Calculated properties

rigid-ion Morse (force field) predicts that Li8GeO6 (space group R-3, no. 148) (remark: without LO-TO splitting) has a highest optical phonon frequency at Γ of 795 cm⁻¹.
DFT (r2SCAN) gives matlockite-type PbFI (remark: without LO-TO splitting) a highest optical phonon frequency at Γ of 273 cm⁻¹.
PET-OMat-S+D3(BJ) (machine-learned potential) predicts that K2AgVTe4 (space group Fddd, no. 70) (remark: without LO-TO splitting) has a highest optical phonon frequency at Γ of 298 cm⁻¹.
GFN1-xTB (tight binding) gives omega-phase Ti (uniaxial strain ε = +0.5% along [11-20]) (remark: without LO-TO splitting) a highest optical phonon frequency at Γ of 280 cm⁻¹.
MACE-MPA-0 (machine-learned potential) gives CaPdOS (space group Pmmm, no. 47) (remark: without LO-TO splitting) a highest optical phonon frequency at Γ of 427 cm⁻¹.
EAM (force field) predicts that L12 Ni3Fe (space group Pm-3m) (remark: without LO-TO splitting) has a highest optical phonon frequency at Γ of 436 cm⁻¹.
PET-OMat-S+D3(BJ) (machine-learned potential) gives Ga7AlP2As6 (space group R3) (remark: without LO-TO splitting) a highest optical phonon frequency at Γ of 403 cm⁻¹.
DFT (PBEsol) gives rock-salt BaS (space group Fm-3m) (+1% uniaxial strain along [110]) (remark: without LO-TO splitting) a highest optical phonon frequency at Γ of 149 cm⁻¹. Experiment gives unstrained BaS (Fm-3m) a highest zone-centre phonon of 150 cm⁻¹ (infrared reflection TO mode).
PET-OMat-S (machine-learned potential) gives InSbSeTe2 (space group Cm, no. 8) (remark: without LO-TO splitting) a highest optical phonon frequency at Γ of 185 cm⁻¹.
DFT (PBE) gives ordered Al0.5Ga0.5N (space group P3m1, no. 156) (remark: without LO-TO splitting) a highest optical phonon frequency at Γ of 752 cm⁻¹.
DFT (PBEsol) predicts that LuF3 (space group P-3m1, no. 164) (+3% [1-100]/[11-20] shear strain) (remark: without LO-TO splitting) has a highest optical phonon frequency at Γ of 457 cm⁻¹. In experiments on unstrained LuF3 (Pnma), the highest zone-centre phonon is 528 cm⁻¹ (295 K, polarized Raman).
DFT (PBEsol) predicts that ordered Si0.75Ge0.25O2 (space group Cmmm, no. 65) (remark: without LO-TO splitting) has a highest optical phonon frequency at Γ of 899 cm⁻¹.